- C10H24Cu2N4O8 (P-1), at 4 GPa: r2SCAN+D3(BJ) (remark: not the ground state) a-axis length 5.805 Å, D_calc 2.181 g/cm3, mean NN distance 1.177 Å, distance from oxygen to the closest atom in its first coordination shell 1.225 Å, d_max from O to its first coordination shell 1.415 Å, ΔV/V_0 -12.96 %
- Al2Hf2Ni3Pd (P3m1, No. 156), -1.5% uniaxial strain along [11-20]: PBEsol volume per atom 14.6 Å³/atom
- Ca2ReRh3 (R-3m): WC calculated energy band gap 0.00 eV
- V3MnAl2C2 (P3m1): PBEsol ΔE_f -0.45 eV per atom
- stannite CdCu2GeTe4, +1.5% shear strain between [110] and [001]: HSE06 calculated minimum direct band gap 0.717 eV, total energy per atom referenced to zero strain -0.072 meV per atom, shear stress 0.483 GPa
- Ga5In2P7 (R3m, No. 160), +1.5% uniaxial strain along [0001]: LDA calculated energy band gap 0.77 eV
- C10H18Br2N4S2Sn (P-1, No. 2), at 0.5 GPa: r2SCAN+D3(BJ) a-axis length 6.811 Å, lattice parameter b 7.153 Å, lattice constant c 8.579 Å, D_calc 2.252 g/cm3, mean NN distance 1.215 Å, distance from carbon to the closest atom in its first coordination shell 1.073 Å [experiment: C10H18Br2N4S2Sn (P-1): a = 8.641, b = 7.236, c = 7.337 Å (293 K, X-ray diffraction, on the paper's own axes)]
- HfS4V (I-4, No. 82), spins alternating (110) planes: PBEsol largest atomic spin magnetic moment 0.752 Bohr magnetons, energy relative to the ferromagnetically initialized configuration 17.52 meV per V atom
- Mo4ReS9Te (Cm, No. 8), -0.8% biaxial strain in the (001) plane: r2SCAN+D3(BJ) electronic DOS in a window of about ±0.4 eV centered on the Fermi energy 0.429 states/eV per atom, spin polarization P close to the Fermi level 11.18 %, largest atomic spin magnetic moment 0.548 Bohr magnetons
- hcp Ru (P63/mmc, No. 194): PBEsol electronic DOS in a window of about ±0.2 eV centered on the Fermi energy 0.796 states/eV per atom, Fermi velocity averaged over the Fermi surface 6.559 10⁵ m/s
- Ti3Pt (Pm-3m): LDA volume per atom 15.3 Å³/atom [experiment: Ti3Pt (Pm-3n): volume 15.91 Å³/atom (diffraction)]
- S3V (P-1, No. 2): LDA largest atomic spin magnetic moment 0.811 Bohr magnetons
- Ag2Au3MgSr (C2, No. 5), on the lattice of CaMgAg2Au3: MACE-MPA-0 (machine-learned potential) G_H 28.57 GPa, polycrystalline Young's modulus (Hill) 77.09 GPa, VRH Poisson's ratio 0.349, longitudinal sound speed in the polycrystalline material 3.378 km/s, polycrystalline shear wave velocity 1.626 km/s, Debye temperature from elastic constants 200.0 K
- Ti5Ag3 (P4/mmm): PBEsol+SOC electronic DOS in a window of about ±0.2 eV centered on the Fermi energy 0.821 states/eV per atom, maximum absolute m_orb over all atomic sites 0.009 Bohr magnetons
- InPuRh (P-62m, No. 189): r2SCAN (remark: not the ground state) ΔE_f -0.70 eV per atom
- Ni3Si2Y (P6/mmm, No. 191), on the lattice of YRh3Si2: LDA electronic DOS in a window of about ±0.2 eV centered on the Fermi energy 0.754 states/eV per atom, largest atomic spin magnetic moment 0.000 Bohr magnetons